Simulation summary

We ran DFT (PBEsol) on monoclinic ZrScRh10 in C2/m (uniaxially strained by -2.25% along [100], zero transverse strain) and found that its mean density of states in a window of roughly ±0.4 eV centred on EF is 1.091 states/eV per atom, its strain energy is 8.360 meV atom⁻¹ and its uniaxial normal stress (compression negative) is -8.653 GPa.
When cubic MgHfIrAl in F-43m is calculated with DFT (r2SCAN), the cell length a is 6.388 Å, the mass density is 10.76 g cm⁻³ and the mean nearest-neighbour distance is 2.766 Å.
We ran PET-OMat-S (machine-learned potential) on hexagonal MgGa2 in P6/mmm and found that its V/N is 19 Å^3/atom. Measurements on MgGa2 (P63/mmc) find a volume of 19.01 Å³/atom (diffraction).
When Ti3VSi2 in Cmmm is calculated with SCAN (remark: doubtful: it includes the strain energy of another functional's geometry), the E_form is -0.5 eV atom⁻¹.
We ran hybrid DFT (HSE06) on hcp iron ((11-20) in-plane biaxial strain of -0.75%) and found that its mean density of states in a window of roughly ±0.2 eV centred on EF is 0.779 states/eV per atom, its ⟨vF⟩ is 5.453 10⁵ m/s, its strain energy is 1.800 meV atom⁻¹ and its mean in-plane stress (negative in compression) is -5.249 GPa.
When Cu5Ag in F-43m is calculated with DFT (LDA), the V/N is 12 Å^3/atom.
When hexagonal SnZnS2 in P63mc is calculated with rVV10, the E_form is -0.7 eV atom⁻¹.
When YNaSe2 in P-3m1 is calculated with DFT (LDA), the V/N is 24 Å^3/atom.
We ran BEEF-vdW on tetragonal HfZrGe2O8 in I-4 and found that its theoretical minimum direct band gap is 4.076 eV.
When trigonal PdCu2 in P-3m1 is calculated with DFT (r2SCAN) (remark: without LO-TO splitting), the highest phonon wavenumber at q = 0 (without LO–TO splitting) is 241 cm⁻¹.
When BaSr2CaZn in P4/mmm is calculated with DFT (r2SCAN), the mean density of states in a window of roughly ±0.2 eV centred on EF is 1.283 states/eV per atom, the ωp (basal plane) is 2.302 eV, the c-axis Drude plasma frequency is 2.499 eV, the in-plane ρ0 × λ (⊥ c) is 27.93 10⁻¹⁶ Ω m² and the ρλ product along [001] is 27.22 10⁻¹⁶ Ω m².
When monoclinic La4PAsSb2 in P2/m (-0.5% [001] uniaxial strain) is calculated with TM, the mean density of states in a window of roughly ±0.2 eV centred on EF is 0.123 states/eV per atom.